{"formula": "MgSc2S4 thiospinel", "xc": "GGA-PBEsol", "volume [Å³ per atom]": 21, "experimental value": "volume = 21.43 Å³/atom (diffraction)"}
{"formula": "Ge2SbGaTe5", "sg": "P3m1", "case": "-2% biaxial strain in the (0001) plane", "xc": "vdW-DF-C09", "volume [Å³ per atom]": 28}
{"formula": "Cd3HgTe4", "sg": "P-43m", "case": "under 8 GPa", "xc": "GGA-PBEsol", "volume [Å³ per atom]": 30}
{"formula": "Pt2Pd2GeSi3", "sg": "Pm", "case": "+1% biaxial strain in the (001) plane", "xc": "GGA-PBE", "volume [Å³ per atom]": 16}
{"formula": "Zr3NbN4", "sg": "Cmmm", "xc": "PET-MAD-S 1.6 (machine-learned potential)", "volume [Å³ per atom]": 12}
{"formula": "bct Si", "sg": "I4/mmm", "xc": "GGA-PBE", "volume [Å³ per atom]": 22, "experimental value": "Si (Fd-3m): volume = 20.02 Å³/atom (diffraction)"}
{"formula": "3R-MoSSe", "case": "under biaxial strain of -2% in the (0001) plane", "xc": "optB88-vdW", "volume [Å³ per atom]": 19}
{"formula": "WN2", "sg": "Fd-3m", "case": "under uniaxial strain of +4.5% in the [001] direction", "xc": "GGA-PBE", "volume [Å³ per atom]": 26, "experimental value": "unstrained WN2 (R-3m): volume = 13.18 Å³/atom (diffraction)"}
{"formula": "B2 MgAg", "case": "under 4 GPa", "xc": "GGA-PBEsol", "volume [Å³ per atom]": 17, "experimental value": "MgAg (Pm-3m) at ambient pressure: volume = 18.16 Å³/atom (diffraction)"}
{"formula": "YSc3AlN5", "sg": "Imm2", "xc": "MACE-MPA-0 (machine-learned potential)", "volume [Å³ per atom]": 12}
{"formula": "CdZn3O4", "sg": "P3m1", "xc": "GGA-PBE", "volume [Å³ per atom]": 13}
{"formula": "Cd4Zn2S3Se3", "sg": "P-3m1", "xc": "GGA-PBE", "volume [Å³ per atom]": 21}
{"formula": "Al5As4Sb", "sg": "I-4m2", "case": "under biaxial strain of +1% in the (001) plane", "xc": "GFN1-xTB (tight binding)", "volume [Å³ per atom]": 23}
{"formula": "TaCuAl2", "sg": "I-4m2", "xc": "GGA-PBEsol", "volume [Å³ per atom]": 15}
{"formula": "TaSbSe5", "sg": "Pm", "case": "under 2 GPa", "xc": "PBE+D3(BJ)", "volume [Å³ per atom]": 27}
{"formula": "tetragonal BaTiO3", "sg": "P4mm", "case": "-0.8% biaxial strain in the (110) plane", "xc": "DFT-LDA", "volume [Å³ per atom]": 12, "experimental value": "unstrained BaTiO3 (P4mm): volume = 12.86 Å³/atom (diffraction)"}